rock-salt CaSe (Fm-3m), (001) surface, 8.8 Å film; HSE06@PBE; theoretical band gap: 3.4 eV; vs expt.: bulk CaSe (NaCl type, Fm-3m): band gap = 3.85 eV (single crystal, 2 K, indirect, X conduction band to Gamma valence band)
vacancy-ordered double perovskite K$_{2}$TiCl$_{6}$; GW (G0W0@PBE); theoretical band gap: 4.6 eV
Ge2SiC (P3m1), (11-20) surface, 5.2 Å film; DFT-r2SCAN (remark: doubtful: so small a gap may close between the k-points); theoretical band gap: 0.1 eV
GeSiO4 (C2); HSE06@PBE; theoretical band gap: 6.2 eV
(11$\bar{2}$0) wurtzite InN surface (P6$_{3}$mc), 10.7 Å thick film; r2SCAN0; theoretical band gap: 1.8 eV; vs expt.: bulk InN (wurtzite, P63mc): band gap = 0.7 eV (298 K, approximate)
(111) Ni1 Ti2 surface (Fm$\bar{3}$m), 13.5 Å thick film; DFT-PBEsol; theoretical band gap: 0.0 eV
CdZnO2 (R3m), (11-20) surface, 5.1 Å film; DFT-PBEsol; theoretical band gap: 1.2 eV
Hf1 O2 (P4$_{2}$/nmc); PBE0@PBE; theoretical band gap: 7.1 eV; vs expt.: Hf1 O2 (phase not stated): band gap = 6.0 eV
CaBaZr2O6 (Amm2); DFT-PBEsol; theoretical band gap: 3.4 eV
As1 N1 (Cmc2$_{1}$), 2D form, N = 2 layers; HSE06@PBE; theoretical band gap: 2.4 eV
ordered BiSbSe$_{0.5}$S$_{0.5}$Te$_{2}$, 2D form; DFT-r2SCAN; theoretical band gap: 1.1 eV
C2 Si1 Ti1 (R3m); mBJ; theoretical band gap: 1.8 eV
(010) ordered Ta$_{0.5}$Nb$_{0.5}$N surface (Imm2), 8.6 Å thick film; DFT-r2SCAN; theoretical band gap: 0.0 eV
Cs6O2ICl (P-6m2); DFT-PBE; theoretical band gap: 1.6 eV
KLuF4 (R-3m), (11-20) surface, 3.9 Å film; HSE06@PBE; theoretical band gap: 8.8 eV
Sb1 Te4 V1, 2D form; DFT-PBE; theoretical band gap: 0.0 eV
Al2 As3 Ga1 (Imm2); HSE06@PBE; theoretical band gap: 1.9 eV
(11$\bar{2}$0) trigonal LiNbO$_{3}$ surface, 10.1 Å thick film; DFT-PBE; theoretical band gap: 3.2 eV; vs expt.: bulk LiNbO3 (R3c): optical gap = 3.81 eV (powder, direct allowed Tauc fit, UV-Visible Tauc plot)
(11$\bar{2}$0) Cd2 Th1 surface (P6/mmm), 15.1 Å thick film; DFT-PBEsol; theoretical band gap: 0.0 eV
Pd4SiGe3 (Pm); MS2; theoretical band gap: 0.0 eV
Nb1 O4 Y1 (F222); HSE06@PBE; theoretical band gap: 3.8 eV; vs expt.: Nb1 O4 Y1 (monoclinic fergusonite, C2/c): band gap = 4.56 eV (powder, 300 K, diffuse reflectance)
Cd3 Ge1 In2 O8 (Cm); HSE06@PBE; theoretical band gap: 1.8 eV
monoclinic InSe (C2/m); HSE06@PBE; theoretical band gap: 1.1 eV; vs expt.: InSe (layered): band gap = 1.29 eV (indirect)
(111) Cu3Au-type Ni$_{3}$Mn surface, 4.0 Å thick film; PW91; theoretical band gap: 0.0 eV; vs expt.: bulk Ni3Mn (ordered fcc, Pm-3m): band gap = 0 eV (metallic, no gap)
ordered LiTa$_{0.5}$Nb$_{0.5}$O$_{3}$ (R3); GW (G0W0@PBE); theoretical band gap: 5.9 eV
(0001) Ga3 Pt2 surface (P$\bar{3}$m1), 10.4 Å thick film; DFT-PBEsol; theoretical band gap: 0.0 eV
Pd1 Pt1 S2 Se2 (P$\bar{1}$); revPBE; theoretical band gap: 0.4 eV
ordered Ga$_{1.5}$Al$_{0.25}$In$_{0.25}$O$_{3}$ (P1); DFT-PBEsol; theoretical band gap: 2.1 eV
Sr2HfSnO6 (I4/m); HSE06@PBE; theoretical band gap: 5.9 eV
Ta2WMoN4 (Cm), (010) surface, 4.6 Å film; DFT-PBEsol; theoretical band gap: 0.0 eV
(100) O2 Zr1 surface (Pca2$_{1}$), 5.3 Å thick film; DFT-PBEsol; theoretical band gap: 3.8 eV; vs expt.: bulk O2 Zr1 (phase not stated): band gap = 5.8 eV
Ge1 Mg1 O4 Zn1 (Imma); DFT-HSE06; theoretical band gap: 3.7 eV